Simulation summary

NiPtSi4 (R-3m, #166) / GGA-PBEsol / density of electronic states g(E) within roughly 0.2 eV on either side of the Fermi level: 0.321 states/eV per atom
NiFe2W (P4/mmm, #123), at 2.5 GPa / PET-OMat-S (machine-learned potential) / frequency of the lowest Γ-point optical mode (negative values denote imaginary frequencies): 150.7 cm⁻¹
AgNi5 (Cmmm, #65) / DFT-LDA (remark: doubtful: it includes the strain energy of another functional's geometry) / formation energy per atom: 0.18 eV per atom
AuLa2Ca (R-3m, #166) / r²SCAN / frequency of the lowest Γ-point optical mode (negative values denote imaginary frequencies): 49.79 cm⁻¹
In3AlMg2Se8 (R-3m, #166) / r²SCAN+D3(BJ) (remark: doubtful: it includes the strain energy of another functional's geometry) / energy relative to the composition-weighted average of MgAl2Se4 and MgIn2Se4 in their Fd-3m forms: 10.72 meV per atom
V4W (R-3m) / PET-MAD-S 1.6 (machine-learned potential) / incompressibility: 153 GPa
ordered Mg0.5Hg0.5Te (P-4m2, #115), (001) in-plane biaxial strain of -0.5% / GGA-PBEsol / E_strain: 0.199 meV per atom / mean biaxial stress (tension positive): -0.189 GPa
half-Heusler RuZrTe / DFT-LDA (remark: doubtful) / relative permittivity εr (electronic contribution, averaged over directions): 17.01 / long-wavelength index of refraction (isotropic average): 4.125
NbBaNO2 (P4mm, #99), in the SrNbNO2 lattice / TPSSh / computed VBM–CBM gap: 2.50 eV [experimental value: unstrained NbBaNO2 (Pm-3m): band gap 2.0 eV (powder, diffuse reflectance)]
BaSb2B2O7 (R32, #155) / r²SCAN / orientationally averaged effective hole mass (harmonic average): 1.143 mₑ
Pd2MnO6 (P-31m, #162) / GGA-PBEsol (remark: doubtful: it includes the strain energy of another functional's geometry) / formation energy per atom: -0.86 eV per atom
RuNi3Al4 (Im-3m) / HSE / formation energy per atom: -0.79 eV per atom
ordered Ba0.5Sr0.5O (P4/mmm, #123) / GGA-PBEsol / relative permittivity εr (electronic contribution, averaged over directions): 4.091 / long-wavelength index of refraction (isotropic average): 2.023 / birefringence (ne − no): 0.000
Cd2Sr2BaO5 (C2/m, #12) / HISS+SOC / frequency of the lowest Γ-point optical mode (negative values denote imaginary frequencies): -74.63 cm⁻¹
CuLiSe (P-6m2, #187) / vdW-DF / second-order elastic constant C11: 97.06 GPa / second-order elastic constant C12: 76.85 GPa / second-order elastic constant C13: 4.15 GPa / second-order elastic constant C33: 56.59 GPa / second-order elastic constant C44: -2.96 GPa
CuPtWTi (Pmmm, #47) / MACE-MPA-0 (machine-learned potential) (remark: doubtful: it relaxed to a cell whose proportions differ from the given one's by over 8%) / frequency of the lowest Γ-point optical mode (negative values denote imaginary frequencies): 87.22 cm⁻¹